First-principles data

* In$_3$Au$_2$Co$_2$Sb$_3$ (P3m1): PET-OMat-S (machine-learned potential) volume 22 Å3/atom
* Al$_3$B$_3$N$_4$As$_2$ (Amm2): rev-vdW-DF2 reflectivity at 589 nm 24.76 %, n at 589 nm 2.937, optical constant k at λ = 589 nm 0.338, n at 193 nm 2.017, optical constant k at λ = 193 nm 1.734
* rhombohedral IrCsS2 (R3m, no. 160): r²SCAN+rVV10 E$_{form}$ -0.9 eV per atom
* Mo2NiPt (Pmm2), at 2 GPa: HSE06 computed energy gap 0.0 eV
* TiCu2Al (Fm-3m), +2.4% biaxial strain in the (111) plane, other dimensions held: TM computed energy gap 0.0 eV
* scheelite GdNbO$_4$, +2.4% biaxial strain in the (001) plane, other dimensions held: HSE06 computed energy gap 5.4 eV; vs experiment: unstrained GdNbO4 (monoclinic fergusonite, C2/c): band gap 4.93 eV (powder, UV-vis diffuse reflectance)
* K$_3$Tl$_2$Br$_5$ (I4/mmm): MACE-MPA-0 (machine-learned potential) bulk modulus B$_0$ 15 GPa
* Sb$_5$BP$_6$ (C2/m): TM computed energy gap 0.0 eV
* MnPt$_2$Ga (Fm$\bar{3}$m): MACE-MPA-0 (machine-learned potential) volume 15 Å3/atom
* LaY$_3$Ag$_4$O$_4$ (I4mm), -2% biaxial strain in the (100) plane: PBEsol computed energy gap 0.0 eV
* YbB$_{12}$ (Fm$\bar{3}$m), on the lattice of PuB12: PBEsol (remark: without LO-TO splitting) maximum zone-center phonon frequency (no LO-TO splitting) 1063 1/cm
* Cd$_4$GeSiO$_8$ (P2/m), on the lattice of Cd4SnSiO8: HSE06@PBE computed energy gap 2.0 eV
* Ti$_6$In$_2$N (P$\bar{3}$m1): vdW-DF-C09 density of states within about 0.2 eV of the Fermi energy 1.218 states/eV per atom
* Ba$_4$BiTe$_2$I (I4/mmm): PBEsol volume 43 Å3/atom
* V$_7$Ir (I4/mmm): r2SCAN E$_{form}$ -0.3 eV per atom
* CoNi3Se4 (P-43m), -1.5% biaxial strain in the (110) plane: mBEEF total magnetic moment per atom 0.2 μ_B/atom